Simulation summary

Crystal	Space group	Case	Functional	Result	lab value
(11$\bar{2}$0)-oriented Y$_2$ScGaN$_4$ surface	R3m	thickness t = 6.6 Å	r²SCAN	conduction band minimum below the vacuum level 1.84 eV	-
Hf$_3$Zr$_2$S$_9$Se	Cm	atomically thin sheet, N = 2 layers	rVV10	ionisation energy 6.33 eV	-
tausonite (strontium titanium trioxide)	-	O$_{\mathrm{i}}^{0}$, 40-site supercell, all Δμ = 0 relative to the elemental phases	r²SCAN	energy of formation 4.02 eV	-
(001)-oriented Nb$_2$Mo$_3$ surface	C2/m	thickness t = 13.7 Å	optB88-vdW	vacuum work function 4.00 eV	-
FeCoB	Ima2	-	GGA-PBEsol	near-Fermi-level density of states (DOS, window half-width ≈ 0.4 eV) 0.820 states/eV per atom; degree of spin polarisation around E$_F$ -29.95 %; maximum site-projected spin moment 1.899 μ_B	-
(11$\bar{2}$0)-oriented GaAl$_2$AsSb$_2$ surface	P3m1	thickness t = 6.4 Å	GGA-PBE	specific surface energy 0.54 J/m2	-
NiAs-type manganese monoantimonide	P6$_3$/mmc	-	GGA-PBE	cell volume per atom 20.3 Å^3/atom	volume 21.57 Å³/atom (diffraction)
Sn$_2$Ge$_5$Si	R3m	Ge$_{\mathrm{Sn}}^{0}$ (next to 4 Ge), 32-atom simulation cell	r²SCAN	average nearest-neighbor outward relaxation at the defect site -0.115 Å; largest displacement of a host atom 0.133 Å	-
MnPtNi6	Fm-3m	Mg substituting for Mn, 1 in 4	GGA-PBEsol	lattice parameter along the a axis 7.140 Å; mean distance between the dopant and its 12 nearest neighbours 2.562 Å; lattice volume change on a per-atom basis 0.595 %	-
GeBiSbTe4	R3m	sheet, 1 monolayer	GGA-PBEsol	calculated lowest direct band-gap energy E$_{dir}$ 0.573 eV	bulk GeBiSbTe4 (trigonal, R-3m): band gap 0.2 eV
(0001)-oriented Ni$_2$In$_3$ surface	P$\bar{3}$m1	thickness t = 10.5 Å	GGA-PBEsol	specific surface energy 1.23 J/m2	-
ScInGaAlSe$_6$	R3	-	HSEsol	calculated VBM–CBM gap 1.54 eV	-